Au3Zn2 in Immm / GGA-PBEsol (remark: without LO-TO splitting) / highest zone-center phonon: 162 cm⁻¹
white tin (tin) / HSE (remark: without LO-TO splitting) / highest zone-center phonon: 127 cm⁻¹; vs expt.: highest zone-centre phonon = 125.1 cm⁻¹ (beta-Sn, body-centred tetragonal, 300 K, Raman scattering)